Calculated properties

Ca2CdP2 (Cmc21)
functional: r2SCAN meta-GGA
V/N: 24 A^3/atom
lab value: volume 23.95 Å³/atom (296 K, diffraction)

SrSn3Te4 (Pm), start: r²SCAN, carriers: holes
functional: G₀W₀@r2SCAN, with spin-orbit coupling where it matters, at 300 K
hole DOS effective mass (G0W0): 0.38 m_0

Cu3PSe2S2 (Pmn21)
functional: r2SCAN meta-GGA
ΔEf: -0.3 eV per atom

SrCaSi4 (I-4m2)
functional: r2SCAN meta-GGA
net magnetization: 0.0 Bohr magnetons per atom

La3Pd2Sn3 (Cmcm)
functional: r2SCAN, from the optical spectrum
Drude plasma frequency: 2.27 eV

Mg2Co3O8 (P-1)
functional: Meep, on r2SCAN+U with the gap of HSE06
extinction ratio of the wire grid at 365 nm: 11.8 dB
wire-grid transmission for the passed polarisation at 365 nm: 79 %

Zr3SiO8 (I-42m)
functional: PBE0
theoretical smallest direct gap: 6.68 eV
theoretical fundamental gap including spin–orbit effects: 6.47 eV
crystallographic density Dx: 5.59 g/cm³
energy above the lowest-energy combination of other phases: 53 meV/atom

Na7BiO6 (R3)
functional: r2SCANh
theoretical bandgap energy: 2.7 eV

Rh13Pt3 (Amm2)
functional: DFT (PBEsol)
ΔEf: 0.0 eV per atom

HfZrO (P21/c), (012) surface
functional: r2SCAN meta-GGA
surface energy γ: 2.1 J/m^2

Nb4SiC2 (Cmcm)
functional: r2SCAN meta-GGA
intrinsic (phonon-limited) resistivity along the easy transport direction at room temperature: 43.24 uOhm cm

Rb2Cd2Si2O7 (P-31m)
functional: r2SCAN+rVV10
V/N: 13 A^3/atom